* SrSn3S4 in R3: r2SCANh formation energy from the elements -0.96 eV per atom
* Mg2Zn2N2IBr in Pbca, temperature: 300: Boltzmann equation in r2SCAN+rVV10 mean relative phonon linewidth at 300 K (dispersion-corrected r2SCAN) 9.3 %
* Cu2MnF6 in C2/m: r2SCANh total magnetic moment per atom 0.00 μB/atom
* Zn2PdO3 in P-4m2: HSE06 calculated minimum vertical gap between the valence and conduction bands 1.81 eV
* BPH4 in Amm2: r2SCAN+rVV10 formation energy from the elements -0.17 eV per atom
* CaSn4Te5 in I4/m, temperature: 300: PBEsol phonon contribution to the thermal conductivity along c at 300 K (Peierls–Boltzmann equation, GGA-PBEsol) 2.88 W m⁻¹ K⁻¹
* NaGa3N3H(010) surface in Cmc2_1: r2SCAN valence band maximum below the vacuum level 2.37 eV
* TbAl in Pm-3m: r2SCAN Allen-Dynes logarithmic average frequency ωln calculated with the r2SCAN functional 10.9 meV, λep⟨(ħω)²⟩ with the r²SCAN functional 73 meV²
* BiTe2 in C2/m: r2SCAN, intrinsic part, bands filled at 300 K r2SCAN SHC 118 ħ/e S/cm, σSH (r2SCAN, spin ∥ spin current) 60 ħ/e S/cm
* Ga4Hf3Te8 in R-3m: HSE06 total magnetic moment per atom 0.00 μB/atom
* NaZn9Si2 in I4_1/amd: r2SCAN total magnetic moment per atom 0.00 μB/atom
* RaSrCu4O8 in Pmmm: r2SCAN maximum directional lattice thermal conductivity at 300 K from the Boltzmann transport equation with r2SCAN 21.46 W m⁻¹ K⁻¹
* MgSc4Ti11N17 in P1: r2SCAN volume 10.1 Å^3/atom
* Mo2AlSi3(11-21) surface in P3_112: r2SCAN surface energy σ 2.27 J m-2
* Na2BaCoO4 in I-42m: r2SCAN+U formation energy from the elements -1.80 eV per atom
* Rb2PbZnS4 in I-42m: r2SCAN r2SCAN high-frequency relative permittivity 4.90
* Nb5TcNi2B6 in Cm: r2SCAN bulk modulus B 278 GPa
* ScTi3Mo2C6 in R-3m: r2SCAN Allen-Dynes logarithmic average frequency ωln calculated with the r2SCAN functional 33.1 meV, clean-limit London penetration depth (r2SCAN) 105 nm, ξ_clean (r²SCAN) 5 nm, r2SCAN superconducting gap anisotropy on the Fermi surface 42 %, λep⟨(ħω)²⟩ with the r²SCAN functional 2401 meV², defect-free depairing current density jdp 179 MA/cm²
* chalcopyrite ZnSnN2 in I-42d: HSE06 calculated energy gap 1.18 eV
* Rb2CdSiTe4(130) surface in C2: r2SCAN+rVV10 surface energy σ 0.23 J m-2
* Hf3CuBe2Ge3 in P-62m: r2SCAN bulk modulus B 146 GPa
* TiSe3 in P21/m: r2SCAN+rVV10 formation energy from the elements -0.96 eV per atom
* lead pyrotantalate(041) surface in Cmc2_1: r2SCAN surface energy σ 0.67 J m-2
* tetragonal thallium indium ditelluride in I4/mcm, temperature: 300: r2SCAN+rVV10 κL along c at 300 K (r2SCAN-BTE) 1.00 W m⁻¹ K⁻¹; vs expt.: thermal conductivity = 0.5 W/(m K) (295 K)
* Bi2OF3 in Pn-3m: r2SCAN+rVV10 volume 15.9 Å^3/atom
* Ti4C3 in Cmmm: r2SCAN mass density 4.66 g/cm³, N(EF) 0.438 per eV per atom
* AcTaO4 in P2_1/c, temperature: 600: Boltzmann equation in PBEsol mean relative phonon linewidth at 600 K (BTE, PBEsol) 9.00 %
* CsHo2Te3 in P-3m1: r2SCAN, from the Fermi surface mean plasma frequency 2.78 eV
* Li2CuSb in Cmcm: Boltzmann equation in the hybrid HSE06 relative coherence contribution to the lattice thermal conductivity at 300 K (BTE, HSE06) 6.03 %, mode-averaged phonon linewidth normalized by frequency at 300 K with the HSE06 hybrid functional 4.2 %
* Na3MgAs in P4/nmm: r2SCAN G-modulus 10 GPa, Young's modulus (Y) 25 GPa
* Y2InSi2(221) surface in P4/mbm: r2SCAN surface energy σ 1.08 J m-2
* Li3Au2Sn2 in P-4m2: r2SCAN lowest plasma energy ħω_p over all polarisations 6.49 eV, ratio of the second-largest to the largest principal plasma energy 1, solar absorptivity of a planar surface 23 %, visible light transmittance of a film 10 nm thick 66 %, −Re(ε)/Im(ε) at a wavelength of 633 nm 3.31, optical reflectivity at a wavelength of 633 nm 86 %